Computed values

compound & symmetry & case & functional & remark & result & expt. \\
\hline
Ba2MgIrO6 & Fm-3m & - & PW91 & doubtful & near-Fermi-level density of states (DOS, window half-width ≈ 0.2 eV) 0.314 states/eV per atom; spin polarization P close to the Fermi level 23.40 % & - \\
Cd3SeTe2 & Imm2 & - & DFT (PBEsol) & - & Debye temperature from elastic constants 167.3 K & - \\
Hf2Ni2Al & P4/mbm & +1.6% biaxial strain in the (001) plane & DFT (PBE) & - & cell length a 7.095 Å; unit-cell parameter c 3.241 Å; calculated density 10.21 g/cm³; avg. NN distance rNN 2.619 Å; minimum first-shell coordination distance d_min of Hf 2.602 Å; longest Hf bond length in the first coordination shell 2.676 Å & - \\
TaCrN2 & P4/mmm & - & optB88-vdW & - & total magnetic moment per atom 0.60 μB/atom & - \\
TiWN2 & P-6m2 & +2% biaxial strain in the (0001) plane & DFT (PBE) & - & cell volume per atom 10.2 Å³ per atom & - \\
GeSi2O6 & C222 & ε_biax = -1% in the (001) plane & DFT (PBE) & - & elastic strain energy 1.003 meV/atom; mean biaxial stress (tension positive) -1.084 GPa & - \\
NaNbS2 & P63/mmc & ε_biax = -2.25% in the (0001) plane & DFT (PBE) & - & cell volume per atom 17.4 Å³ per atom & unstrained NaNbS2 (P63/mmc): volume = 17.81 Å³/atom (diffraction) \\
PtMn & P4/mmm & - & DFT (PBEsol) & not the ground state; without LO-TO splitting & maximum zone-center phonon frequency (no LO-TO splitting) 230 1/cm & - \\
rock-salt TiC & Fm-3m & - & AM05 & - & bulk modulus B 272 GPa & bulk modulus = 240 GPa \\
Si3N4 & P63/m & at a pressure of 15 GPa, P63 starting geometry & r2SCAN meta-GGA & - & enthalpy with the P63/m phase taken as zero -0.040 meV/atom & - \\
CoNiSi4 & P4/mmm & ε_biax = +2% in the (001) plane & PET-MAD-S 1.6 (machine-learned potential) & - & cell volume per atom 12.9 Å³ per atom & - \\
Mg2HfNbO6 & P4/mmm & - & DFT (PBEsol) & - & DOS(EF) 0.241 states/eV per atom & - \\
Co3In2S2 & R-3m & +1.5% shear strain between [0001] and [11-20] & SevenNet-0 (machine-learned potential) & - & elastic strain energy 0.410 meV/atom; tangential stress 0.548 GPa & - \\
Si3Ge2Sn & P3m1 & -2.4% biaxial strain in the (10-10) plane & SevenNet-0 (machine-learned potential) & - & elastic strain energy 8.761 meV/atom; mean biaxial stress (tension positive) -2.428 GPa & - \\
CuGaO2 & Cmc21 & pressurized to 2.5 GPa & DFT (PBEsol) & - & cell length a 3.145 Å; lattice parameter b 5.844 Å; unit-cell parameter c 9.694 Å; calculated density 6.161 g/cm³; avg. NN distance rNN 1.868 Å; minimum first-shell coordination distance d_min of O 1.825 Å & CuGaO2 (R-3m) at ambient pressure: density = 6.034 g/cm³ (X-ray) \\
Cs2HF & R-3m & ε_[0001] = +2.4%, uniaxial & DFT (PBE) & - & cell length a 4.391 Å; unit-cell parameter c 22.29 Å; calculated density 3.826 g/cm³; avg. NN distance rNN 3.119 Å; minimum first-shell coordination distance d_min of F 3.094 Å; longest F bond length in the first coordination shell 3.094 Å & - \\